DFT results

1. NbP (space group I4_1md, tetragonal), -3% isotropic strain within the (110) plane: SevenNet-0 (machine-learned potential) cell volume per atom 15.7 Å^3/atom
2. B2CTe (space group P3m1, trigonal): LDA cell volume per atom 12.2 Å^3/atom
3. Mg3PdCu8 (space group P-4m2, tetragonal): EAM (force field) cell volume per atom 14.7 Å^3/atom
4. PdAuAl4 (space group R-3m, rhombohedral), under 7.5 GPa: PET-MAD-S 1.6 (machine-learned potential) cell volume per atom 16.7 Å^3/atom
5. Hf2ZrNb2N5 (space group I4mm, tetragonal): PBE cell volume per atom 11.4 Å^3/atom
6. Ge2Al2Te5 (space group P-3m1, trigonal): LDA cell volume per atom 25.8 Å^3/atom
7. zinc-blende AlP, [110] axis strained uniaxially by -1.5%: PBEsol cell volume per atom 20.3 Å^3/atom
8. Ga2AlN3 (space group Imm2, orthorhombic): PET-OMat-S (machine-learned potential) cell volume per atom 11.4 Å^3/atom
9. PbTaO3 (space group Pm-3m, cubic), under 20 GPa: CHGNet 0.3.0 (machine-learned potential) cell volume per atom 12.4 Å^3/atom
10. ordered Si0.5Ge0.5 (space group Pmma, orthorhombic), +2.4% isotropic strain within the (100) plane: LDA cell volume per atom 21.9 Å^3/atom
11. ordered Hf0.75Zr0.25O2 (space group P-42m, tetragonal), -3.6% isotropic strain within the (001) plane: LDA cell volume per atom 10.1 Å^3/atom
12. B2NP (space group Cmm2, orthorhombic), under 3 GPa: MACE-MPA-0+D3(BJ) (machine-learned potential) (remark: doubtful: it relaxed to a cell whose proportions differ from the given one's by over 8%) cell volume per atom 10.7 Å^3/atom
13. rock-salt HgTe (space group Fm-3m, cubic): PET-OMAD-S (machine-learned potential) cell volume per atom 27.0 Å^3/atom; vs expt.: HgTe (F-43m): volume 33.50 Å³/atom (diffraction)
14. LiNbSe3 (space group P4mm, tetragonal): MACE-MPA-0 (machine-learned potential) cell volume per atom 30.3 Å^3/atom
15. BaSrTi2O6 (space group Fm-3m, cubic), under 5 GPa: PBE cell volume per atom 12.3 Å^3/atom
16. ordered VSe0.5Te0.5 (space group C2/m, monoclinic): MACE-MPA-0 (machine-learned potential) cell volume per atom 18.9 Å^3/atom
17. Sr2TiSnO6 (space group Pmm2, orthorhombic): PBEsol cell volume per atom 12.9 Å^3/atom
18. Ti2WMoAl12 (space group I4/mmm), at 3 GPa: PBEsol cell volume per atom 14.8 Å^3/atom
19. Ta2O5 (space group Cmmm), -2.4% biaxial strain in the (001) plane: PBEsol cell volume per atom 13.2 Å^3/atom; vs expt.: unstrained Ta2O5 (Pmmm): volume 12.73 Å³/atom (diffraction)
20. YFe3 (space group R-3m), +0.8% biaxial strain in the (0001) plane: MACE-MPA-0 (machine-learned potential) cell volume per atom 15.7 Å^3/atom
21. InGaAl4N6 (space group Cm, monoclinic), [010] axis strained uniaxially by -1.5%: PBEsol cell volume per atom 11.3 Å^3/atom
22. Si3C (space group P3m1, trigonal), under 3 GPa: PBEsol cell volume per atom 14.1 Å^3/atom
23. BaPbZr2O6 (space group Amm2, orthorhombic): PBEsol cell volume per atom 14.5 Å^3/atom
24. GeSi5C6 (space group P3m1): PET-OMat-S (machine-learned potential) cell volume per atom 10.8 Å^3/atom
25. B4P3N (space group P-43m): LDA cell volume per atom 9.8 Å^3/atom
26. Al2O3 (space group P6_1, hexagonal): PET-OMAD-S+D3(BJ) (machine-learned potential) cell volume per atom 11.9 Å^3/atom; vs expt.: Al2O3 (R-3c): volume 8.47 Å³/atom (diffraction)
27. TaN (space group P6_3/mmc, hexagonal), -4.5% isotropic strain within the (0001) plane: optB88-vdW cell volume per atom 10.0 Å^3/atom; vs expt.: unstrained TaN (P63/mmc): volume 9.89 Å³/atom (diffraction)
28. AgCu2Al3 (space group Fmm2, orthorhombic): EAM (force field) cell volume per atom 15.8 Å^3/atom
29. HgMg3S3Se (space group P3m1, trigonal): PET-OMat-S (machine-learned potential) cell volume per atom 25.0 Å^3/atom
30. TiSi3C4 (space group P3m1, trigonal): LDA cell volume per atom 10.9 Å^3/atom
31. AlB7P8 (space group P-6m2, hexagonal), under 6 GPa: PBE+D3(BJ) cell volume per atom 14.1 Å^3/atom
32. Mg2CeLa (space group Fm-3m), -1% biaxial strain in the (001) plane: PET-OMat-S (machine-learned potential) cell volume per atom 29.7 Å^3/atom